Calculated properties

compound, space group, experiment, theory, E_f [eV atom⁻¹]
half-Heusler PdSbSc, -, -, r2SCAN, -1.14
orthorhombic FeGd2LuO6, "Cmc2_1, no. 36", -, r2SCAN, -3.25
tetragonal FeNiPt2, "P4/mmm, no. 123", -, r2SCAN, -0.30
monoclinic NaO8VW2, "P2, no. 3", -, r2SCAN, -2.39
rhombohedral S2TlY, "R-3m, no. 166", -, HSE06, -1.66
hexagonal CsSe3Ta, "P6_3mc, no. 186", -, r2SCAN, -1.18
tetragonal C2Y, "I4/mmm, no. 139", "formation enthalpy = -90.9 kJ/mol (give or take 0.059, at 298 K, by Knudsen effusion mass spectrometry)", r2SCAN, -0.36
trigonal GaHInLa, "P3m1, no. 156", -, r2SCAN, -0.59
orthorhombic Ba3Sn5, "Cmcm, no. 63", -, r2SCAN, -0.72
orthorhombic Mn16O31, "Amm2, no. 38", -, r2SCAN+U, -1.81
monoclinic CrF5Sc, "P2_1/m, no. 11", -, r2SCAN+U+rVV10, -3.56
orthorhombic O6Ra2Sr, "Immm, no. 71", -, HSE06, -1.79
TlBaLuF6, P-6, -, r2SCAN, -3.74
orthorhombic CaHg2Pt, "Cmcm, no. 63", -, r2SCAN, -0.58
rhombohedral As2Cs4Hg, "R-3m, no. 166", -, r2SCAN+rVV10, -0.58
orthorhombic Al2Ca2O5, "Pmc2_1, no. 26", "Al2Ca2O5 (phase not stated): formation enthalpy = -704 kcal/mol, or -3.39 eV/atom (298 K)", r2SCAN, -3.29
Zn4SeS3, P-43m, -, r2SCAN+rVV10, -0.93
Gd4C2NF, R-3m, -, r2SCAN, -1.38
monoclinic C3CoS6Ta6, "C2/m, no. 12", -, r2SCAN, -0.99
Na2SrTiSe4, Fddd, -, PBE, -1.34
Sr3Bi2Mn2O9, Fmm2, -, r2SCAN, -2.24
tetragonal B4Co4U, "P4_2/nmc, no. 137", -, r2SCAN, -0.34
orthorhombic BeCl4Mn, "Cmcm, no. 63", -, r2SCAN+U+rVV10, -1.59
tetragonal C5ScTa4, "I4/m, no. 87", -, PBE, -0.68
cubic H4Nb2Zr, "Fd-3m, no. 227", -, r2SCAN, -0.35
tetragonal CrF6K2, "I4/mmm, no. 139", -, r2SCAN+rVV10, -3.05
trigonal FeH6Li2Mg, "P-3m1, no. 164", -, r2SCAN, -0.31
monoclinic CuO4Re, "Cc, no. 9", -, r2SCAN, -1.41
tetragonal AsLiOs, "P4/nmm, no. 129", -, r2SCAN, -0.32
Li2CuN, P6/mmm, -, r2SCAN+rVV10, -0.34
LuB2C4, Pmma, -, r2SCAN, -0.27
rhombohedral B2BaO6Pt, "R-3, no. 148", -, r2SCAN+rVV10, -2.23